Formation energy: calculated and measured

Ni2MnIn (Fm-3m): calculated: DFT-PBE -0.076 eV/atom; DFT-r2SCAN -0.208 eV/atom; PBE0 -0.333 eV/atom | lab: -98 kJ/mol, or -0.254 eV per atom (formation enthalpy, give or take 0.021, by direct reaction calorimetry); -97.99 kJ/mol, or -0.2539 eV/atom (formation enthalpy, 298 K, direct reaction calorimetry)
rock-salt EuS (Fm-3m): calculated: PBE0 -2.337 eV/atom; DFT-PBEsol -2.263 eV/atom; DFT (LDA) -2.334 eV/atom | lab: -443.5 kJ/mol, or -2.298 eV/atom (formation enthalpy)
berlinite AlPO4: calculated: DFT-PBE -2.624 eV/atom; SevenNet-0 (machine-learned potential) -2.696 eV/atom; DFT-HSE06 -2.779 eV/atom | lab: -1734 kJ/mol, or -2.995 eV/atom (formation enthalpy, hexagonal, 298.15 K); -1733 kJ/mol, or -2.9936 eV/atom (formation enthalpy, hexagonal, 298 K); -1733.4 kJ/mol, or -2.9942 eV/atom (formation enthalpy, berlinite, 298.15 K); -1692 kJ/mol, or -2.9227 eV/atom (formation enthalpy, berlinite, 298 K)
Yb5Si3 (P63/mcm): calculated: DFT-r2SCAN -0.608 eV/atom; DFT-PBEsol -0.533 eV/atom; PET-OMat-S (machine-learned potential) -0.739 eV/atom | lab: -386.4 kJ/mol, or -0.5006 eV/atom (formation enthalpy, 298 K, Knudsen effusion mass spectrometry and weight loss)